| compound | space group | system | theory | remark | result | experimental value |
|---|---|---|---|---|---|---|
| Ni10SnSiSe4 | #65 | - | r2SCAN+rVV10 | - | density of states within about 0.4 eV of the Fermi level 0.575 states/eV per atom | - |
| TiPtS2Se2 | #164 | keeping the TiSnS2Se2 lattice | rVV10 | - | bulk modulus 19 GPa | - |
| W3Si2 | #127 | +1% isotropic strain within the (001) plane | PET-OMat-S (machine-learned potential) | - | energy relative to the unstrained cell 1.808 meV/atom; mean in-plane stress, positive in tension 2.084 GPa | - |
| C4H12Cl2CoN20 | P4nc | at 16 GPa | r2SCAN | without LO-TO splitting | top optical phonon 3611 cm-1 | - |
| MgCdSn4O6 | Pm | - | rev-vdW-DF2 | - | volume 18.1 Å³/atom | - |
| Fr3RbBrCl3 | #38 | - | PBEsol | - | mean electron mass 0.35 m_e | - |
| CClAs | #107 | at 1.5 GPa | PET-OMAD-S+D3(BJ) (machine-learned potential) | - | elastic constant C11 19.32 GPa; elastic constant C12 19.48 GPa; elastic constant C13 7.07 GPa; elastic constant C33 42.86 GPa; elastic constant C44 -5.04 GPa | - |
| ZrFePb2O6 | #225 | - | PBEsol | - | density of states within about 0.2 eV of the Fermi level 0.360 states/eV per atom; spin polarisation near the Fermi level -100 %; largest spin moment on one atom 1.601 μB | - |
| Pt7Si | #225 | - | PBEsol | - | density of states within about 0.2 eV of the Fermi level 1.059 states/eV per atom | - |
| scheelite-type yttrium orthovanadate | - | at 3 GPa | r2SCAN | - | theoretical band gap 3.13 eV | YVO4 (zircon, I41/amd) at ambient pressure: band gap 3.8 eV (single crystal, optical absorption and reflectance) |
| Ti2Co3Ni2Al3 | #99 | - | MN15-L | doubtful | net moment 0.27 μB/atom | - |
| V2Cu | Fmmm | +1.6% biaxial strain in the (001) plane | optB88-vdW | - | density of states within about 0.2 eV of the Fermi level 0.874 states/eV per atom; mean Fermi velocity 3.299 10⁵ m/s | - |